First-principles data

Crystal, Space group, System, Method, Remark, Result, expt.
ScFeO3, R32, P = 4 GPa, DFT (PBEsol), -, calculated smallest valence-to-conduction band gap at the same k-point 0.922 eV, -
delafossite CoPdO2, R-3m, -, PET-OMAD-S (machine-learned potential), -, cell volume per atom 10.1 Å³ per atom, -
Cu7InO4, C2/m, -, MACE-MPA-0 (machine-learned potential), -, cell volume per atom 14.4 Å³ per atom, -
SbSI, Pnma, -, hybrid DFT (HSE06), -, calculated smallest valence-to-conduction band gap at the same k-point 2.289 eV, "smallest direct gap 1.88 eV (paraelectric, along c, 298 K, E parallel to c, absorption edge)"
Mo2W3N5, Cm, "(100) biaxial strain, ε = -0.5%", DFT (r2SCAN), -, cell volume per atom 10.1 Å³ per atom, -
Zr2ScTlO6, Amm2, -, DFT (PBEsol), doubtful, conduction-band effective mass 1.05 m_e, -
TiSiO4, Cmmm, -, MACE-MPA-0 (machine-learned potential), -, compression modulus 249 GPa, -
VMoGeSi3, Amm2, -, PET-OMat-S (machine-learned potential), -, minimum optical phonon frequency ω_min at the Γ point (imaginary modes negative) 158.0 cm⁻¹, -
Au4NF, P-43m, P = 10 GPa, B3LYP, -, calculated smallest valence-to-conduction band gap at the same k-point 1.267 eV, -
MgZn2O3, P63mc, -, DFT (PBEsol), -, mass density 4.756 g/cc; average distance from each atom to its closest neighbor 1.971 Å; cell parameter a 3.252 Å; lattice parameter c 15.48 Å; average distance from the Mg site to its 4 nearest neighbors 1.969 Å, -
In2SbBi, P21/m, "(001) biaxial strain, ε = +2.4%", DFT (PBEsol), doubtful, strain-induced change in total energy 5.225 meV/atom, -
post-perovskite IrCaO3, -, -, optB88-vdW, -, density of states within about 0.2 eV of the Fermi energy 0.634 states/eV per atom; spin polarization near the Fermi level -7.15 %; maximum site-projected spin moment 0.245 μB, -
WMoTe4, P-3m1, +1% uniaxial strain along [0001], rev-vdW-DF2, -, cell volume per atom 25.6 Å³ per atom, -
Co3PtSi4, R3, -, PET-OMat-S (machine-learned potential), -, minimum optical phonon frequency ω_min at the Γ point (imaginary modes negative) 99.47 cm⁻¹, -
HfGe2SiO8, P2, -, SCAN, doubtful: it includes the strain energy of another functional's geometry, enthalpy of formation -2.57 eV/atom, -
GaV3Ta3Ge, R3, P = 20 GPa, DFT (PBEsol), -, cell parameter a 6.809 Å; lattice parameter c 8.240 Å; mass density 12.62 g/cc; average distance from each atom to its closest neighbor 2.451 Å; minimum first-shell distance around Ga 2.651 Å; longest Ga bond length in the first coordination shell 2.729 Å, -
BaSr3Si4N8, Cm, -, HSE06@PBE, -, calculated bandgap 4.00 eV, -
rutile SnO2, P42/mnm, -, DFT (PBE), doubtful, calculated bandgap 0.63 eV, "band gap 3.7 eV (rutile, 0 K)"
ZnMg3S4, Cm, -, DFT (LDA), -, cell volume per atom 21.5 Å³ per atom, -
cubic Cs2NaFeF6, Fm-3m, -, DFT (r2SCAN), -, maximum site-projected spin moment 4.232 μB, -
ZnCdSe2, R3m, "(0001) biaxial strain, ε = -1%", HSE06@PBE, -, calculated bandgap 1.67 eV, "unstrained ZnCdSe2 (alloy, F-43m): band gap 2.1 eV (experimental value quoted from Adachi's 2009 compilation)"
Li8SiGeO8, Amm2, uniaxial strain ∥ [010]: -0.8%, DFT (PBEsol), -, calculated smallest valence-to-conduction band gap at the same k-point 4.610 eV, -
Ti6TaHfSi8, Pmm2, -, DFT (PBE), doubtful: it includes the strain energy of another functional's geometry, enthalpy of formation -0.47 eV/atom, -
Zn2CdMg3O6, P3m1, -, DFT (r2SCAN), -, cell volume per atom 12.5 Å³ per atom, -
GeSi2C2Sn, Imm2, -, DFT (PBEsol), -, density of states within about 0.2 eV of the Fermi energy 0.252 states/eV per atom, -
Co3NiC2, Pm, "+2.4% biaxial strain in the (001) plane, other dimensions held", DFT (PBEsol), doubtful, strain-induced change in total energy 17.97 meV/atom, -
wurtzite ZnO, P63mc, -0.5% uniaxial strain along [11-20], DFT (LDA), -, calculated smallest valence-to-conduction band gap at the same k-point 0.725 eV, "unstrained ZnO (wurtzite, P63mc): band gap 3.37 eV (bulk)"
ZnCdMg2O4, Pm, -, AM05, -, conduction-band effective mass 0.22 m_e, -
CuAg3Co2, P2/m, -, DFT (PBEsol), -, magnetic moment 0.56 μB/atom, -
In2Sc2YN5, Immm, -, DFT (PBEsol), -, hole conductivity effective mass (directional harmonic mean) 0.468 m_e, -
Sn3Cr2Lu12, I4/mmm, -, DFT (PBE), -, cell volume per atom 25.9 Å³ per atom, -
HfTe2, P-3m1, -, r2SCAN+rVV10, -, density of states within about 0.2 eV of the Fermi energy 0.150 states/eV per atom, -